With PW91, we obtain for the (11-20) surface of δ-WN (space group P-6m2) (10.0 Å film) an electronic density of states near the Fermi level (within about 0.2 eV) of 0.426 states/eV per atom.
With GGA-PBEsol, we obtain for a neutral calcium interstitial in BaSrCa8 (space group P4/m) (30-atom cell) an electronic density of states near the Fermi level (within about 0.4 eV) of 1.302 states/eV per atom.
Calculations on a freestanding sheet of As4TeSe5 with HSE06@PBE yield a calculated bandgap energy of 1.93 eV.
With DFT-LDA, we obtain for a neutral missing silicon atom (site 6 of 7) in SnSi11 (space group R3) (48-atom cell) an average nearest-neighbor outward relaxation at the defect site of -0.429 Å and a largest displacement of a host atom of 0.537 Å.
Experimentally, Al2O3 (C2/m) has a volume of 9.37 Å³/atom (diffraction). With MACE-MPA-0 (machine-learned potential), we obtain for θ-aluminum oxide (space group C2/m) a volume of 9.7 A^3/atom.
With LAK, we obtain for a neutral missing oxygen atom (next to 4 Al) in Al4SiO8 (space group C2/m) (26-atom cell, from the pure elements) (remark: doubtful: it includes the strain energy of another functional's geometry) a ΔEf of 7.42 eV.
Calculations on a freestanding sheet of InGa5Te5Se (space group Cm) (1 layer) with PBE+D3(BJ) yield a calculated smallest valence-to-conduction band gap at the same k-point of 1.358 eV.
Calculations on the (11-20) surface of Mg4TeSe3 (space group R3m) (10.8 Å film) with SCAN yield a CBM depth below vacuum of 3.26 eV.